Bi12NiO20 (C2) was studied in DFT-HSE06, where its max abs(m) in Ni atomic spheres equals 2.01 μ_B and its max abs(m) in O atomic spheres equals 0.49 μ_B.

Within DFT-HSE06, BaCoO3 (Cmcm) is found to have a max abs(m) in Co atomic spheres of 2.07 μ_B and a max abs(m) in O atomic spheres of 0.47 μ_B. As measured, BaCoO3 (hexagonal, chains of face-sharing CoO6 octahedra, P63/mmc) has an ordered moment of 0.53 μB (for Co, neutron powder diffraction).

MnV5Cl12 (C2/m) was studied in DFT-HSE06, where its max abs(m) in Mn atomic spheres equals 4.48 μ_B and its max abs(m) in V atomic spheres equals 2.49 μ_B.

NiSc2TiO6 (R3) was studied in DFT-HSE06, where its max abs(m) in Ni atomic spheres equals 1.71 μ_B.

Ac3VN5 (I4/mcm) was studied in DFT-HSE06, where its max abs(m) in N atomic spheres equals 0.63 μ_B.

Re3UCs2O12 (No. 166) was studied in DFT-HSE06, where its max abs(m) in U atomic spheres equals 0.94 μ_B and its max abs(m) in Re atomic spheres equals 0.61 μ_B.

Within DFT-HSE06, CsAg2CeF8 (I422) is found to have a max abs(m) in Ag atomic spheres of 0.34 μ_B.

Within DFT-HSE06, WRb3F8 (No. 36) is found to have a max abs(m) in W atomic spheres of 0.48 μ_B.

Zn2LiNaF8 (No. 12) was studied in DFT-HSE06, where its max abs(m) in Zn atomic spheres equals 0.31 μ_B and its max abs(m) in F atomic spheres equals 0.18 μ_B.

Within DFT-HSE06, sanguite (CuKCl3) (No. 14) is found to have a max abs(m) in Cu atomic spheres of 0.66 μ_B.

Within DFT-HSE06, TcNiZnO4 (No. 1) is found to have a max abs(m) in Ni atomic spheres of 1.68 μ_B and a max abs(m) in Tc atomic spheres of 1.44 μ_B.

Within DFT-HSE06, NiAg2NaF6 (No. 14) is found to have a max abs(m) in Ni atomic spheres of 1.77 μ_B, a max abs(m) in Ag atomic spheres of 0.33 μ_B and a max abs(m) in F atomic spheres of 0.14 μ_B.

Cd2CuCl6 (No. 12) was studied in DFT-HSE06, where its max abs(m) in Cu atomic spheres equals 0.70 μ_B.

Within DFT-HSE06, RuBa2N3 (No. 64) is found to have a max abs(m) in Ru atomic spheres of 0.42 μ_B and a max abs(m) in N atomic spheres of 0.18 μ_B.

Within DFT-HSE06, PbFe(BO3)2 (R-3) is found to have a max abs(m) in Fe atomic spheres of 4.07 μ_B and a max abs(m) in Pb atomic spheres of 0.18 μ_B.

C12H8CuN6O7 (No. 15) was studied in DFT-HSE06, where its max abs(m) in Cu atomic spheres equals 0.73 μ_B.